Task: estimate the PET-OMat-S (machine-learned potential) result for PtNiGeSi (space group Pm, no. 6) (remark: without LO-TO splitting).
Answer: maximum zone-center phonon frequency (no LO-TO splitting) 376 cm-1

Task: estimate the rev-vdW-DF2 result for Bi<sub>2</sub>O<sub>2</sub>Se (space group R3m, no. 160) (remark: without LO-TO splitting).
Answer: maximum zone-center phonon frequency (no LO-TO splitting) 344 cm-1

Task: estimate the LDA result for Pb<sub>2</sub>SiC (space group P-6m2, no. 187) (remark: without LO-TO splitting).
Answer: maximum zone-center phonon frequency (no LO-TO splitting) 326 cm-1

Task: estimate the vdW-DF2 result for TiPBr (space group P-6m2) (-0.75% biaxial strain in the (0001) plane) (remark: without LO-TO splitting).
Answer: maximum zone-center phonon frequency (no LO-TO splitting) 403 cm-1

Q: What does RPBE give for B2 RuSi (uniaxial strain ∥ [001]: -4.5%) (remark: without LO-TO splitting)?
A: The maximum zone-center phonon frequency (no LO-TO splitting) is 242 cm-1.

As measured, ThO2 (Fm-3m) has a highest zone-centre phonon of 466 cm⁻¹ (by Raman spectroscopy, on a single crystal).
Task: estimate the PBEsol result for thorianite (ThO<sub>2</sub>) (remark: without LO-TO splitting).
Answer: maximum zone-center phonon frequency (no LO-TO splitting) 451 cm-1

Task: estimate the GFN1-xTB (tight binding) result for Ga<sub>2</sub>AlPAs<sub>2</sub> (space group C2, no. 5) (remark: without LO-TO splitting).
Answer: maximum zone-center phonon frequency (no LO-TO splitting) 382 cm-1

Q: What does PBE give for Pb<sub>2</sub>CdTe<sub>3</sub> (space group P-3m1, no. 164) (remark: without LO-TO splitting)?
A: The maximum zone-center phonon frequency (no LO-TO splitting) is 113 cm-1.

As measured, ZnF2 (P42/mnm) has a highest zone-centre phonon of 522 cm⁻¹ (rutile, single crystal, B2g, Raman).
Q: What does PBEsol give for tetragonal ZnF<sub>2</sub> (remark: without LO-TO splitting)?
A: The maximum zone-center phonon frequency (no LO-TO splitting) is 507 cm-1.

Task: estimate the r²SCAN result for AlBAs2 (space group R3m) (on the lattice of GaBAs2) (remark: without LO-TO splitting).
Answer: maximum zone-center phonon frequency (no LO-TO splitting) 648 cm-1

Task: estimate the LDA result for Si<sub>3</sub>H (space group P-3m1, no. 164) (remark: without LO-TO splitting).
Answer: maximum zone-center phonon frequency (no LO-TO splitting) 2165 cm-1

Task: estimate the PBEsol result for Ba<sub>2</sub>ZrSnO<sub>6</sub> (space group Fm-3m, no. 225) (+1.2% shear, axes [001] and [110]) (remark: without LO-TO splitting).
Answer: maximum zone-center phonon frequency (no LO-TO splitting) 770 cm-1

Task: estimate the MACE-MPA-0 (machine-learned potential) result for InGaAlAs<sub>3</sub> (space group P3m1, no. 156) (remark: without LO-TO splitting).
Answer: maximum zone-center phonon frequency (no LO-TO splitting) 334 cm-1

Task: estimate the MACE-MPA-0 (machine-learned potential) result for AgCuIn (space group P3m1) (remark: without LO-TO splitting).
Answer: maximum zone-center phonon frequency (no LO-TO splitting) 173 cm-1

Q: What does rigid-ion Morse (force field) give for ordered TiGe<sub>0.5</sub>Si<sub>0.5</sub>O<sub>4</sub> (space group C2/m, no. 12) (remark: without LO-TO splitting)?
A: The maximum zone-center phonon frequency (no LO-TO splitting) is 942 cm-1.

Q: What does MACE-MPA-0 (machine-learned potential) give for SrAlGe (space group P-6m2, no. 187) (remark: without LO-TO splitting)?
A: The maximum zone-center phonon frequency (no LO-TO splitting) is 306 cm-1.

As measured, Si3N4 (P63/m) has a highest zone-centre phonon of 1047 cm⁻¹ (Raman).
Task: estimate the vdW-DF-cx result for beta-Si3N4 (space group P63/m) (remark: without LO-TO splitting).
Answer: maximum zone-center phonon frequency (no LO-TO splitting) 1034 cm-1

In experiments on CaB6 (Pm-3m), the highest zone-centre phonon is 1291 cm⁻¹ (13 K, Raman scattering).
Q: What does PBEsol give for CaB6 (space group Pm-3m) (remark: doubtful: differences from other cells or methods may come from unequal k-meshes, smearings or other settings; without LO-TO splitting)?
A: The maximum zone-center phonon frequency (no LO-TO splitting) is 1286 cm-1.

Task: estimate the r²SCAN+D3(BJ) result for AgAlSSe (space group R3m, no. 160) (under biaxial strain of -1.5% in the (0001) plane) (remark: without LO-TO splitting).
Answer: maximum zone-center phonon frequency (no LO-TO splitting) 564 cm-1

Q: What does PET-OMat-S (machine-learned potential) give for TaCoNiAl (space group P4mm, no. 99) (remark: without LO-TO splitting)?
A: The maximum zone-center phonon frequency (no LO-TO splitting) is 327 cm-1.

Q: What does LDA give for CaCdF<sub>4</sub> (space group P4/mmm, no. 123) (under biaxial strain of +1.6% in the (100) plane) (remark: doubtful; without LO-TO splitting)?
A: The maximum zone-center phonon frequency (no LO-TO splitting) is 394 cm-1.

Q: What does PBEsol give for ordered Mg<sub>0.25</sub>Cd<sub>0.5</sub>Zn<sub>0.25</sub>S (space group Pm, no. 6) (remark: without LO-TO splitting)?
A: The maximum zone-center phonon frequency (no LO-TO splitting) is 334 cm-1.

In experiments on unstrained KLuS2 (R-3m), the highest zone-centre phonon is 287 cm⁻¹ (single crystal, 300 K, Raman).
Q: What does r²SCAN give for KLuS<sub>2</sub> (space group R-3m, no. 166) (under biaxial strain of +1.5% in the (10-10) plane) (remark: without LO-TO splitting)?
A: The maximum zone-center phonon frequency (no LO-TO splitting) is 282 cm-1.

Q: What does PET-OMat-S (machine-learned potential) give for PbCdSe2 (space group P3m1) (remark: without LO-TO splitting)?
A: The maximum zone-center phonon frequency (no LO-TO splitting) is 164 cm-1.